DFT results

Q: What does DFT (PBEsol) give for GaAlNAs (11-20) (R3m) (5.4 Å film)?
A: The IP is 5.03 eV.

Q: What does DFT (PBEsol) give for a neutral aluminum vacancy (site 4 of 4) in ordered AlAs0.75Sb0.25 (Cm) (under +1.2% of biaxial strain in the (10-10) plane (on the ordered crystal's own axes), 32-atom cell)?
A: The mean outward relaxation of the nearest neighbours around the defect is -0.190 Å and the maximum host-atom displacement Δr_max is 0.465 Å.

Task: estimate the vdW-DF-C09 result for CaLaAlO4 (1 0 0) (I4mm) (7.4 Å film) (remark: doubtful: it includes the strain energy of another functional's geometry).
Answer: surface formation energy 1.65 J/m^2

Q: What does HSE06@PBE give for MgAs2O6 (1 0 0) (P42/mnm) (6.7 Å film)?
A: The calculated bandgap energy is 3.90 eV.

Q: What does MACE-MPA-0 (machine-learned potential) give for the (100) surface of LiCuS2 (Pnnm) (8.8 Å film)?
A: The surface formation energy is 0.22 J/m^2.

Q: What does DFT (r2SCAN) give for LiCaN (Pnma)?
A: The enthalpy of formation is -0.81 eV/atom.
As measured, LiCaN (Pnma) has a formation enthalpy of -217 kJ/mol (powder, high-temperature oxide melt drop solution calorimetry).

Task: estimate the PET-OMAD-S (machine-learned potential) result for In4AlAsP3Sb (P1).
Answer: mean atomic volume 26.3 Å³/atom

Q: What does DFT (LDA) give for the (010) surface of Ti2N2O (Cmc21) (6.0 Å film)?
A: The calculated bandgap energy is 2.15 eV.